DFT results

orthorhombic NbSbO4 (space group Pna21), interstitial O (O_i), in the growth that favours it most
functional: r2SCAN with HSE06 band edges
remark: further charges may be stable
E_form (EF at midgap): 1.91 eV

(111)-oriented cubic ZrOS surface (space group P213), outermost layer 3 S, subsurface 3 Zr, from the bulk band edges
functional: r2SCAN
ionisation energy: 7.1 eV

NaPr(SeO4)2 (space group P-1), Pr vacancy
functional: r2SCAN with HSE06 band edges
remark: 4f levels left out
trap level Et − Ev (-2/-3): 2.89 eV
trap depth Ec − Et (-2/-3): 2.89 eV

monoclinic MnCrSe4 (space group C2/m)
functional: r2SCAN+rVV10
calculated Eg (monolayer): 0.00 eV

(010)-oriented orthorhombic La2MgZnSe5 surface (space group Cmc21), outermost layer Se, subsurface Mg
functional: r2SCAN
E_surf: 0.4 J/m2

K2GeAs2 (space group Ibam), Se on As's site, in the growth that favours it most
functional: r2SCAN+rVV10 with HSE06 band edges
E_form (EF at midgap): 1.15 eV

(11-26)-oriented rhombohedral BaCa6O(PO4)4 surface (space group R-3m), outermost layer half a plane of O, subsurface Ca, O, half a plane of O and O
functional: r2SCAN
E_surf: 0.9 J/m2

(110)-oriented triclinic Ag3FeF8 surface (space group P1), outermost layer 2 F, subsurface F and F, from the bulk band edges
functional: r2SCAN
conduction band minimum below the vacuum level: 8.2 eV

Td-NbIrTe4 (space group Pmn21)
functional: r2SCAN+rVV10
calculated bandgap: 0.0 eV

half-Heusler ZrNiSn (space group F-43m), substitutional Ge impurity at the Sn site (GeSn), in the growth that favours it most
functional: r2SCAN with HSE06 band edges
E_form (EF at midgap): 0.20 eV

(111)-oriented orthorhombic LiSCN surface (space group Pnma), outermost layer S (out of LiS), subsurface LiN, S, C, C and LiN, from the bulk band edges
functional: HSE06
conduction band minimum below the vacuum level: 1.8 eV

(001)-oriented tetragonal Ba2Cu3O4Cl2 surface (space group I4/mmm), outermost layer half a plane of Cl, subsurface Ba
functional: r2SCAN
mean in-plane tensile surface stress: 0.1 N/m

(001)-oriented orthorhombic Ca3CrN3 surface (space group Cmcm), outermost layer Ca3CrN3, subsurface Ca3CrN3
functional: r2SCAN
E_surf: 0.9 J/m2

Sr2YTaO6 (space group I4/m)
functional: r2SCAN
calculated bandgap: 4.4 eV
experiment: Sr2YTaO6 (P21/c): optical gap = 4.7 eV (at room temperature, from the onset of optical absorption)

cubic ordered Sr0.25Ca0.75O (space group Pm-3m), O vacancy (VO), site 3d at 0.5 0 0
functional: HSE06
remark: further charges may be stable
trap level Et − Ev (+2/+1): 2.13 eV
trap depth Ec − Et (+2/+1): 2.89 eV
trap level Et − Ev (+1/0): 3.78 eV
donor ionization energy (+1/0): 1.25 eV

orthorhombic YbCu (space group Pnma)
functional: r2SCAN
calculated band gap with SOC: 0.00 eV

orthorhombic Si2ON2 (space group Cmc21), interstitial Mo (Mo_i)
functional: r2SCAN with HSE06 band edges
remark: further charges may be stable
luminescence band width at 300 K for capture of an electron by the defect with charge +2: 0.66 eV

cubic ordered In0.75Ga0.25P (space group P-43m), In vacancy (VIn), in the growth that favours it most
functional: r2SCAN with HSE06 band edges
remark: further charges may be stable
formation energy E_f of the defect with charge +3 for a Fermi level at the top of the valence band: 1.44 eV
formation energy E_f of the defect with charge +2 for a Fermi level at the top of the valence band: 1.91 eV
formation energy E_f of the defect with charge +1 for a Fermi level at the top of the valence band: 1.95 eV
formation energy E_f of the defect with charge 0 for a Fermi level at the top of the valence band: 3.23 eV
formation energy E_f of the defect with charge -1 for a Fermi level at the top of the valence band: 4.48 eV
formation energy E_f of the defect with charge -2 for a Fermi level at the top of the valence band: 5.24 eV

hexagonal LaNi5Sn (space group P63/mmc), neutral Sn vacancy (VSn), Sn-rich
functional: r2SCAN
remark: ends as Ni on Sn's site beside a vacancy of Ni
energy of formation: 1.5 eV

rutile SnO2, O vacancy paired with a substitutional F impurity at the O site (VO–FO)
functional: r2SCAN
E_rel (lowest found at r = 4.12 Å, q = +3, zero at the nearest pair): 0.35 eV
E_rel (lowest found at r = 4.13 Å, q = +3, zero at the nearest pair): 0.47 eV
E_rel (lowest found at r = 4.71 Å, q = +3, zero at the nearest pair): -0.02 eV
E_rel (lowest found at r = 4.76 Å, q = +3, zero at the nearest pair): -0.12 eV

monoclinic Ba3As2P4O16 (space group C2/c), substitutional Se impurity at the As site (SeAs)
functional: DD-RSH-CAM
trap level Et − Ev (+1/-1): 4.10 eV
trap depth Ec − Et (+1/-1): 4.30 eV

hexagonal PtTe2 (space group P63mc)
functional: HSE06
calculated Eg (monolayer): 1.05 eV

monoclinic HfO2, substitutional Si impurity at the Hf site paired with a substitutional Nb impurity at the Hf site (SiHf–NbHf)
functional: HSE06
remark: some electrons of Si_Hf(-2) may be the host's own
binding energy Eb for EF at the CBM (energy released on pairing): -0.23 eV

antimonselite (Sb2Se3), interstitial H (H_i), in the growth that favours it most
functional: r2SCAN+rVV10 with HSE06 band edges
remark: further charges may be stable; The perfect crystal gains by a distortion that a defect or a carrier set off in another calculation, so it is probably unstable at 0 K, and these numbers are for the undistorted form
formation energy E_f of the defect with charge +1 for a Fermi level at the top of the valence band: 0.43 eV
formation energy E_f of the defect with charge -1 for a Fermi level at the top of the valence band: 1.98 eV